Computed values

r²SCAN+D4 predicts that monoclinic BiFO3Te (P21, no. 4) has an ε(0) of 28.

HSE06 gives smithsonite (zinc(II) carbonate) an ε(0) of 10. Experimentally, it has a static permittivity of 9.58 (powder, coaxial line at 900 MHz).

r²SCAN+rVV10 gives trigonal ordered K0.5Li1.5Se (P-3m1, no. 164) an ε(0) of 10.

r²SCAN gives brannerite-type CdV2O6 (C2/m) an ε(0) of 19.

r²SCAN predicts that tetragonal sodium tetrathioarsenate (P-421c, no. 114) has an ε(0) of 10.

r²SCAN+rVV10 gives SrThN2 (P63/mmc) an ε(0) of 38.

r²SCAN+rVV10 gives RuPdP4 (P21) an ε(0) of 32.

r²SCAN+D4 gives monoclinic Cl2O3TeZn2 (P21/c, no. 14) an ε(0) of 8.

r²SCAN predicts that wolframite-type ScNbO4 (P2/c) has an ε(0) of 25.

r²SCAN+D4 predicts that orthorhombic aluminum oxide chloride (Pca21, no. 29) has an ε(0) of 6.

r²SCAN predicts that CrVO4-type indium(III) phosphate has an ε(0) of 8.

r²SCAN predicts that double perovskite NdO6Sr2Ta has an ε(0) of 30. Measurements on SrNd0.5Ta0.5O3 (alloy) find a static permittivity of 32 (ceramic, microwave frequency).

r²SCAN predicts that Rb2HgO2 (R-3m) has an ε(0) of 5.

r²SCAN gives Cs2Rb2MoO5 (C2) an ε(0) of 9.

r²SCAN gives Zr2N2S (P63/mmc) an ε(0) of 22.

r²SCAN predicts that rhombohedral Ca2HfN4Zr (R-3m, no. 166) has an ε(0) of 71.

r²SCAN+rVV10 predicts that hexagonal CaIn2P2 (P63/mmc, no. 194) has an ε(0) of 17.

r²SCAN+rVV10 predicts that rhombohedral Bi2PbSe2Te2 (R-3m, no. 166) has an ε(0) of 74.

r²SCAN predicts that monoclinic BeGeO3 (Cc, no. 9) has an ε(0) of 6.

r²SCAN+rVV10 gives orthorhombic BrI2La (Cmcm, no. 63) an ε(0) of 9.

r²SCAN predicts that orthorhombic CuS3TlZr (Cmcm, no. 63) has an ε(0) of 42.

r²SCAN+rVV10 gives orthorhombic cadmium silicon diphosphide (Pca21, no. 29) an ε(0) of 12.

HSE06 gives CsSbO2 (C2/c) an ε(0) of 10.

r²SCAN+rVV10 gives trigonal BiCsSe3Sn (P3m1, no. 156) an ε(0) of 50.

r²SCAN+D4 predicts that tetragonal BNbO4 (I41/amd, no. 141) has an ε(0) of 17.

r²SCAN+rVV10 gives rhombohedral NaSbTe2 (R-3m, no. 166) an ε(0) of 65.

r²SCAN gives cubic F4O4Zr3 (P-43m, no. 215) an ε(0) of 22.

r²SCAN+rVV10 gives monoclinic zinc phosphorus triselenide (C2/m, no. 12) an ε(0) of 15.

r²SCAN gives cubic trilithium vanadate (P-43m, no. 215) an ε(0) of 6. Experiment gives Li3VO4 (Pmn21) a static permittivity of 6.65 (powder, microwave dielectric measurement).

r²SCAN gives RbSc(SO4)2 (P-3) an ε(0) of 7.

r²SCAN+rVV10 predicts that CsScS2 (P63/mmc) has an ε(0) of 13.

r²SCAN+rVV10 gives trigonal Ba2Cl2Se (P-3m1, no. 164) an ε(0) of 9.